Experimentally, GdN (Fm-3m) has an ordered moment of 7 μB (film, 79.4 nm, for Gd, SQUID saturation magnetisation).
Task: estimate the GGA-PBE result for GdN (space group Fm-3m).
Answer: density of states within about 0.2 eV of the Fermi level 0.046 states/eV per atom, spin polarisation near the Fermi level 84.80 % and largest spin moment on one atom 7.124 μB

Task: estimate the PW91 result for SrZrTe3 (space group P63/mmc) (on the lattice of BaZrTe3) (remark: doubtful).
Answer: density of states within about 0.2 eV of the Fermi level 0.413 states/eV per atom

Task: estimate the LDA result for Co₂RuSi (space group Fm3̄m).
Answer: density of states within about 0.2 eV of the Fermi level 1.632 states/eV per atom and largest spin moment on one atom 1.092 μB

Q: What does TPSS give for TaNbFe4In2 (space group R-3m) (+2.4% biaxial strain in the (0001) plane) (remark: doubtful)?
A: The density of states within about 0.2 eV of the Fermi level is 0.136 states/eV per atom.

Task: estimate the LAK result for HfTi2NiSi4 (space group Pm) (-1.5% uniaxial strain along [001]).
Answer: density of states within about 0.2 eV of the Fermi level 0.428 states/eV per atom

Task: estimate the LDA result for IrCu₂Al₆ (space group P2/m) (12 GPa).
Answer: density of states within about 0.2 eV of the Fermi level 0.305 states/eV per atom

Q: What does LDA give for Fe₃Co (space group Cmmm)?
A: The density of states within about 0.2 eV of the Fermi level is 1.097 states/eV per atom, the mean Fermi velocity is 2.857 10⁵ m/s, the spin polarisation near the Fermi level is -6.08 % and the largest spin moment on one atom is 2.323 μB.

Q: What does GGA-PBEsol give for Ti₃Mo₃Al₄ (space group Amm2) (under +2.25% shear between [001] and [100])?
A: The density of states within about 0.2 eV of the Fermi level is 0.434 states/eV per atom, the energy relative to the unstrained cell is 3.039 meV/atom and the shear stress is 2.806 GPa.

Task: estimate the WC result for BaCu₃Ga₄ (space group P4/mmm).
Answer: density of states within about 0.2 eV of the Fermi level 0.442 states/eV per atom

Task: estimate the r²SCAN result for InP (space group I4/mcm).
Answer: density of states within about 0.2 eV of the Fermi level 0.526 states/eV per atom

In the lab, Fe3Si (Fm-3m) shows a shear modulus of 88 GPa (experimental value quoted from Rausch and Kayser) and a Young's modulus of 203.07 GPa.
Q: What does vdW-DF-C09 give for Fe₃Si (space group Pm3̄m)?
A: The density of states within about 0.2 eV of the Fermi level is 0.869 states/eV per atom, the mean Fermi velocity is 2.192 10⁵ m/s, the spin polarisation near the Fermi level is -54.48 %, the shear modulus (Hill average) is 65.36 GPa, the Young's modulus (Hill average) is 179.3 GPa and the elastic constant C11 is 269.2 GPa.

Q: What does r²SCAN give for CsCl-type LaHg (space group Pm3̄m) (ε_biax = +1.5% in the (001) plane)?
A: The density of states within about 0.2 eV of the Fermi level is 1.404 states/eV per atom, the mean Fermi velocity is 3.099 10⁵ m/s, the energy relative to the unstrained cell is 1.679 meV/atom and the mean in-plane stress, positive in tension is 0.700 GPa.

Task: estimate the LDA result for RuFe (space group Cmmm).
Answer: density of states within about 0.2 eV of the Fermi level 1.450 states/eV per atom, mean Fermi velocity 3.413 10⁵ m/s, spin polarisation near the Fermi level -4.02 % and largest spin moment on one atom 2.517 μB

Q: What does rSCAN give for gamma-PtBi₂?
A: The density of states within about 0.2 eV of the Fermi level is 0.395 states/eV per atom.

Task: estimate the LDA result for TaPdGe (space group P4/nmm).
Answer: density of states within about 0.2 eV of the Fermi level 0.659 states/eV per atom

Task: estimate the GGA-PBE result for TiNbN₂ (space group P4/mmm) (+1.6% [001] uniaxial strain) (remark: doubtful: the k-mesh, or the interpolation on it, may be too coarse).
Answer: density of states within about 0.2 eV of the Fermi level 0.496 states/eV per atom and mean Fermi velocity 7.207 10⁵ m/s

Task: estimate the revPBE result for AgInAu2Sn (space group P3m1) (at 2 GPa).
Answer: density of states within about 0.2 eV of the Fermi level 0.341 states/eV per atom

Task: estimate the GGA-PBEsol result for Fe₅Co₂Ni₃ (space group P2/m) (+1% [010] uniaxial strain).
Answer: density of states within about 0.2 eV of the Fermi level 0.961 states/eV per atom, spin polarisation near the Fermi level -45.48 %, largest spin moment on one atom 2.544 μB, energy relative to the unstrained cell 0.380 meV/atom and uniaxial stress, positive in tension 1.631 GPa

Task: estimate the r²SCAN result for LiCoAl₂ (space group Fm3̄m).
Answer: density of states within about 0.2 eV of the Fermi level 0.532 states/eV per atom, mean Fermi velocity 5.363 10⁵ m/s, shear modulus (Hill average) 78.17 GPa, Young's modulus (Hill average) 192.3 GPa, elastic constant C11 177.2 GPa and elastic constant C12 89.58 GPa

Q: What does GGA-PBEsol give for Ba₂Hf₂P₃Cl₃ (space group P6̄m2) (ε_biax = -4.5% in the (0001) plane)?
A: The density of states within about 0.2 eV of the Fermi level is 0.240 states/eV per atom, the energy relative to the unstrained cell is 28.35 meV/atom and the mean in-plane stress, positive in tension is -4.183 GPa.

Q: What does GGA-PBE give for W₇Mo (space group C2/m) (-1.6% [010] uniaxial strain)?
A: The density of states within about 0.2 eV of the Fermi level is 0.480 states/eV per atom, the energy relative to the unstrained cell is 4.758 meV/atom and the uniaxial stress, positive in tension is -6.035 GPa.

Q: What does LDA (VWN) give for TiWCo₄ (space group F4̄3m)?
A: The density of states within about 0.2 eV of the Fermi level is 1.732 states/eV per atom, the spin polarisation near the Fermi level is -6.05 % and the largest spin moment on one atom is 0.204 μB.

Task: estimate the SCAN result for HfWTi2Si4 (space group Pm).
Answer: density of states within about 0.2 eV of the Fermi level 0.499 states/eV per atom

Q: What does PW91 give for Pd₃Ru (space group Pm3̄m) (remark: doubtful)?
A: The density of states within about 0.2 eV of the Fermi level is 1.601 states/eV per atom and the mean Fermi velocity is 2.992 10⁵ m/s.

Task: estimate the RPBE result for Ti₆GaAs (space group P6̄m2) (ε_biax = +1% in the (0001) plane).
Answer: density of states within about 0.2 eV of the Fermi level 0.893 states/eV per atom

Task: estimate the LDA result for HfW₄C₅ (space group R3̄m) (remark: doubtful).
Answer: density of states within about 0.2 eV of the Fermi level 0.415 states/eV per atom

Task: estimate the SCAN result for In₂AlN₂As (space group Imm2).
Answer: density of states within about 0.2 eV of the Fermi level 0.023 states/eV per atom

Q: What does revPBE give for NiCu₂Zn (space group P4/mmm) (+0.8% [110] uniaxial strain)?
A: The density of states within about 0.2 eV of the Fermi level is 0.288 states/eV per atom and the mean Fermi velocity is 6.292 10⁵ m/s.

Q: What does GGA-PBE give for Ta₃Mo (space group P4/mmm) (biaxially strained by -2.25% in the (001) plane, cell otherwise fixed)?
A: The density of states within about 0.2 eV of the Fermi level is 1.034 states/eV per atom.

Q: What does AM05 give for CuIn2SnO6 (space group P-6m2)?
A: The density of states within about 0.2 eV of the Fermi level is 0.241 states/eV per atom, the spin polarisation near the Fermi level is 55.85 % and the largest spin moment on one atom is 0.570 μB.

Q: What does RPBE give for TiN (space group Fm-3m) (on the lattice of HfN)?
A: The density of states within about 0.2 eV of the Fermi level is 0.600 states/eV per atom and the mean Fermi velocity is 5.354 10⁵ m/s.

Task: estimate the LDA (VWN) result for CrAuZn₂ (space group P4/mmm) (remark: not the ground state).
Answer: density of states within about 0.2 eV of the Fermi level 0.532 states/eV per atom, mean Fermi velocity 3.661 10⁵ m/s, spin polarisation near the Fermi level -33.73 % and largest spin moment on one atom 2.894 μB